## rocksalt ScS (Fm-3m)
r²SCAN results
volume per atom: 17.7 Å^3/atom
experiment: volume 17.23 Å³/atom (diffraction)

## PbTiF6 (F-43m)
an optimally tuned hybrid with spin-orbit coupling results
calculated band gap Eg: 8.12 eV

## RuCd2H6 (R-3)
G0W0 with spin-orbit coupling results
calculated band gap Eg: 3.78 eV

## LiBeSi (P63/mmc)
PBEsol results
crystal density: 1.98 g/cm³
N(EF): 0.22 per eV per atom

## Ca3AsI3 perovskite
HSE06+D3 results
volume per atom: 32.6 Å^3/atom

## ScNbTe2 (P-6m2)
r²SCAN+rVV10 results
volume per atom: 22.8 Å^3/atom

## Zr2TiMoSb2 (P-4m2)
r²SCAN results
net spin moment: 0.00 Bohr magnetons per atom

## TaNbO2Cl4 (Cm)
r²SCAN+rVV10 results
crystal density: 4.66 g/cm³
formation energy ΔEcp relative to the most competing phases: 24 meV per atom
atomization energy per atom: 5.40 eV per atom

## ZrRuRhCu (F-43m), wavelength: 633, thickness: 10
r²SCAN, from the optical spectrum results
intraband plasma frequency: 4.41 eV

## NaInS2 (R-3m)
r²SCAN+rVV10 results
net spin moment: 0.00 Bohr magnetons per atom

## TiRuSi (Pnma)
r²SCAN+rVV10 results
heat of formation: -0.87 eV per atom

## 2H-CuFeO2 (P63/mmc)
derived from harmonic phonons (r²SCAN+U, with PBE+U's Born charges) results
harmonic volumetric heat capacity at 298 K (r2SCAN+U): 2.86 MJ/(m³·K)

## LaMgO(BO3) (Pnma)
HSE06 results
net spin moment: 0.00 Bohr magnetons per atom

## LiTaMoO6 (P31c)
LDA results
calculated minimum direct band gap: 2.31 eV

## CaSnSiS4 (Pnma)
r²SCAN+rVV10 with independent particles and HSE06's gap results
high-frequency dielectric constant ε∞ in the independent-particle approximation: 5.97
variation of the optical absorption onset with polarisation: 0.21 eV
maximum theoretical power conversion efficiency (PCE) of a solar absorber layer 500 nm thick: 5.0 %

## Rb2CeCl6 (Fm-3m)
r²SCAN+rVV10 results
net spin moment: 0.00 Bohr magnetons per atom

## Zr2GeWN6 (R3)
r²SCAN results
net spin moment: 0.00 Bohr magnetons per atom

## Mn2ZnAs2 (C2/m)
HSE06 results
calculated band gap Eg: 1.08 eV

## Pr2ScRhO6 (P21/c)
r²SCAN results
ε∞: 5.45
lowest optical phonon frequency: 86 cm⁻¹
highest zone-centre vibrational frequency including the LO shift: 682 cm⁻¹
maximum refractive index n over all polarization directions: 2.36
max. principal BEC of Sc: 4.80 e

## paraelectric SbSI
r²SCAN+D4 results
heat of formation: -0.37 eV per atom
experiment: SbSI (phase not stated): formation enthalpy -25.4 kcal/mol, or -0.367 eV/atom (vapour pressure measurement)

## BaPdBi2 (Cmcm)
r²SCAN+rVV10 results
crystal density: 9.00 g/cm³
formation energy ΔEcp relative to the most competing phases: -15 meV per atom
atomization energy per atom: 3.70 eV per atom
N(EF): 0.32 per eV per atom

## Sn3Se2I2 (R-3m)
r²SCAN results
m*_DOS,e: 0.28 mₑ
minimum directional electron effective mass: 0.30 mₑ
largest principal value of the conduction-band effective mass tensor: 0.35 mₑ
vertical energy gap from the conduction band edge to the next band up: 0.82 eV
density of states effective mass of holes mdh: 0.16 mₑ
effective hole mass mh* along the direction of smallest mass: 0.13 mₑ

## NaHf2N3 (Immm)
r²SCAN results
remark: without LO-TO splitting
ω_max(Γ): 645 cm⁻¹

## Ni2GeAs (P-6m2)
r²SCAN results
heat of formation: -0.28 eV per atom